First-principles data

| formula | space group | system | functional | remark | result | experiment |
|---|---|---|---|---|---|---|
| Bi4SOSe2Cl4 | Cm | +1.5% uniaxial strain along [001] | r2SCAN+D3(BJ) | - | volume 27.3 Å³ per atom | - |
| Ca2MnO3 | Immm | - | BEEF-vdW | - | volume 13.3 Å³ per atom | - |
| CsK2InCl6 | R3 | -1% biaxial strain in the (0001) plane | HSE06+BSE | - | binding energy of the lowest direct exciton 1.979 eV; energy of the lowest bright exciton 3.787 eV; refractive index at 589 nm with excitons 1.735 | - |
| BaTeSeS | Pmm2 | - | RPA@r2SCAN | doubtful: the cell and its end members may not have kept one structure | energy of mixing from BaTeSe2 and BaTeS2 in the P4mm structure 14.43 meV/atom | - |
| V2Ni | P-3m1 | - | v2-sregTM | - | density of states within about 0.2 eV of the Fermi level 1.481 states/eV per atom | - |
| Zr2WS2Se4 | P3m1 | - | revTPSS | - | density of states within about 0.2 eV of the Fermi level 0.273 states/eV per atom | - |
| ordered Cd0.5Zn0.5Se | P-4m2 | -1% biaxial strain in the (001) plane | HSE06 | - | calculated band gap 1.81 eV | unstrained Cd0.5Zn0.5Se (alloy, F-43m): band gap 2.1 eV (experimental value quoted from Adachi's 2009 compilation) |
| BeCd2Zn2Te5 | R3m | - | PBEsol | - | elastic constant C13 30.16 GPa; elastic constant C33 92.60 GPa; elastic constant C44 16.69 GPa; Poisson's ratio (Hill average) 0.317; longitudinal speed of sound in a polycrystal 3.576 km/s; transverse speed of sound in a polycrystal 1.853 km/s | - |
| 1T-SiTe2 | - | - | BEEF-vdW | - | lowest optical phonon at the zone centre (negative if imaginary) 79.04 cm⁻¹ | - |
| NbMoTe4 | P-6m2 | - | r2SCAN | doubtful: it includes the strain energy of another functional's geometry | energy of formation -0.41 eV per atom | - |
| Li2BaMg2Ge2 | R-3m | - | PBEsol | - | density 3.675 g/cm³; mean distance to the nearest neighbour 2.811 Å; lattice constant a 4.563 Å; lattice constant c 25.93 Å; mean distance from the Ge site to its 7 nearest neighbours 2.774 Å | a = 4.607, c = 26.14 Å (298 K, diffraction) |
| TiCoCuAl | Pmm2 | - | PBEsol | - | density of states within about 0.2 eV of the Fermi level 0.734 states/eV per atom; mean Fermi velocity 3.195 10⁵ m/s; Drude plasma energy (mean over directions) 4.207 eV; resistivity times mean free path, ρλ (mean over directions) 9.748 10⁻¹⁶ Ω m² | - |
| Nb4TaCN4 | P-6m2 | - | r2SCAN | - | resistivity at 300 K 23.6 μΩ cm | - |
| ordered Sc4ZrZn0.5Hg0.5 | I4/mmm | - | r2SCAN | - | volume 23.1 Å³ per atom | - |
| LiBeBi | P63mc | - | PBEsol | doubtful: two programs disagree under PBEsol | mean lattice thermal conductivity at 300 K 6.983 W/(m K); lattice thermal conductivity along the c axis at 300 K 9.550 W/(m K); mean lattice thermal conductivity at 300 K with a single isotope of each element 7.001 W/(m K) | - |
| Au5GeSb | P4/mmm | - | MACE-MPA-0 (machine-learned potential) | - | energy of formation 0.04 eV per atom | - |
| Cu2GeCl6 | R-3 | - | LDA | - | bulk modulus 32 GPa | - |
| 2H-NbSe2 | P63/mmc | - | PET-OMat-S (machine-learned potential) | doubtful: it includes the strain energy of another functional's geometry | energy of formation -0.83 eV per atom | - |
| Sr3SnS4 | Pmm2 | at 6 GPa | HSE06 | - | calculated band gap 0.80 eV | - |
| SiSSe | C2/m | -1.5% biaxial strain in the (001) plane | HSE06+D3 | - | lattice constant a 11.65 Å; lattice constant b 5.609 Å; lattice constant c 5.716 Å; density 2.812 g/cm³; mean distance to the nearest neighbour 2.171 Å; shortest distance from S to its first shell of neighbours 2.125 Å | unstrained SiSSe (phase not stated): density 2.63 g/cm³ (orthorhombic, shock-synthesised) |
| CdAlNO | Pmc21 | on the lattice of ZnAlNO | r2SCAN+D3(BJ)-ATM | - | lowest optical phonon at the zone centre (negative if imaginary) 73.37 cm⁻¹; mean electronic relative permittivity 4.463; long-wavelength refractive index (mean over directions) 2.113 | - |
| RbK3Na4S4 | I4mm | - | PET-OMat-S (machine-learned potential) | - | volume 27.1 Å³ per atom | - |
| ordered K0.5Li0.5CuBr2 | I222 | +1% uniaxial strain along [010] | PBEsol+D3 | without LO-TO splitting | top optical phonon 350 cm⁻¹ | - |
| PtNO2F6 | Cmmm | at 3 GPa | r2SCAN+D3(BJ) | - | volume 11.6 Å³ per atom | - |